First-principles data

TaNbV3Mn (R3m), -1% biaxial strain in the (0001) plane / PET-MAD-S 1.6 (machine-learned potential) / volume: 14 Å³ per atom
BaInBO3F2 (P-62c) / r²SCAN / bulk modulus: 71 GPa
ScGa2AlO6 (scandium gallium aluminum oxide) (R3) / PBE / lowest optical phonon at the zone centre (negative if imaginary): 172.1 cm⁻¹ / mean electronic relative permittivity: 4.284 / long-wavelength refractive index (mean over directions): 2.070 / birefringence (extraordinary less ordinary index): -0.049
HfAgTeSe (R3m), at 8 GPa / revTPSS / density of states within about 0.2 eV of the Fermi level: 0.509 states/eV per atom / mean Fermi velocity: 4.948 10⁵ m/s
KSrHfBiO6 (F-43m) / LDA (remark: doubtful) / electron effective mass: 0.36 electron masses
ordered InAl0.5Ga0.5S3 (Cm) / PBE / hole mass (harmonic mean over directions): 1.221 m_e
ordered Ta0.5Nb0.5N (P3m1) / PET-OMAD-S (machine-learned potential) / shear modulus (Hill average): 42.78 GPa / Young's modulus (Hill average): 121.4 GPa / elastic constant C11: 264.9 GPa / elastic constant C12: 209.2 GPa / elastic constant C13: 230.2 GPa / elastic constant C33: 509.6 GPa
tin diiodide (SnI2) (R-3m) / rVV10 / volume: 41 Å³ per atom
ordered Mg0.75Cd0.25O (Pm-3m), under biaxial strain of +2% in the (001) plane / PBEsol / static dielectric constant: 25
Hf2ZrS6 (hafnium zirconium sulfide) (R-3), +2% biaxial strain parallel to (0001), zero out-of-plane strain / GW (G₀W₀@PBE) / computed smallest direct gap: 2.420 eV
La-Ir compound LaIr3 (R-3m) / MACE-MPA-0 (machine-learned potential) / volume: 19 Å³ per atom
wurtzite aluminum antimonide / PBEsol (remark: without LO-TO splitting) / highest zone-center phonon: 319 cm⁻¹; vs measured: AlSb (F-43m): highest zone-centre phonon = 319 cm⁻¹ (infrared reststrahlen reflectivity)
copper zinc tin sulfide (Cu2ZnSnS4) (I-4), under biaxial strain of +1% in the (001) plane / PBEsol / volume: 20 Å³ per atom; vs measured: unstrained Cu2ZnSnS4 (I-4): volume = 20.02 Å³/atom (293 K, diffraction)
PbCP2H5I3 (Amm2) / PBE+D3(BJ) / hole mass (harmonic mean over directions): 0.730 m_e
Ba2PbSnO6 (barium lead tin oxide) (P4/mmm) / r²SCAN (remark: doubtful) / density of states within about 0.2 eV of the Fermi level: 0.025 states/eV per atom
rhombohedral dichromium triselenide, under biaxial strain of +1.2% in the (0001) plane / PBE / volume: 21 Å³ per atom; vs measured: unstrained Cr2Se3 (R-3): volume = 19.49 Å³/atom (diffraction)